Crystal	Symmetry	Method	Result	measured
intermetallic LaAu2Al5	Immm	r²SCAN	ħω_p 4.09 eV; root mean square (RMS) electron velocity on the Fermi surface 6.16 ×10⁵ m/s; resistivity–mean free path product (ρλ) 19.5 ×10⁻¹⁶ Ω m²; smallest principal plasma frequency 3.67 eV; maximum plasma frequency 4.76 eV; resistivity–mean free path product along the best axis 15.1 ×10⁻¹⁶ Ω m²	-
platinum silicide (PtSi)	P6_3/mmc	r²SCAN	enthalpy of formation -0.6 eV/atom	PtSi (Pnma): formation enthalpy -120 kJ/mol (298.15 K)
As2BaNa3PSr2	Amm2	r2SCAN+rVV10	average atomic basin volume of sodium from Bader analysis 10.2 Å^3; average atomic basin volume of barium from Bader analysis 29.9 Å^3; average atomic basin volume of strontium from Bader analysis 22.0 Å^3; average atomic basin volume of arsenic from Bader analysis 46.2 Å^3; average atomic basin volume of phosphorus from Bader analysis 48.2 Å^3	-
intermetallic BaPd2Al3	Cmcm	r²SCAN	Re(ε) at 633 nm -4.5; ε″(633 nm) 16	-
Sr2MnGaO5	Fmmm	r2SCAN+U	energy above hull (E_hull) 21 meV/atom; crystal density 5.23 g/cm3	-
CaY2IrO6	P21/c	r²SCAN	valence-band hole effective mass at an angle of 15° to the reciprocal axis c* 2.9 mₑ; effective hole mass along a direction 15° from the a axis 3.7 mₑ; mh* along b 4.4 mₑ	-
cobalt sulfide (Co2S3)	Pbcn	r²SCAN	Pugh's ductility index (B/G) 1.42; longitudinal sound velocity 7.40 km s⁻¹; shear sound velocity 4.46 km s⁻¹; vm 4.93 km s⁻¹; TD 617 K; minimum lattice thermal conductivity κ_min 1.6 W/mK	-
magnesium iridium indium silicide (Mg2Ir5InSi2)	P4/mbm	r²SCAN	per-atom electron population of the occupied Si(3p) states 2.8; Si 3p-band center vs. EF (occupied states) -5.16 eV	-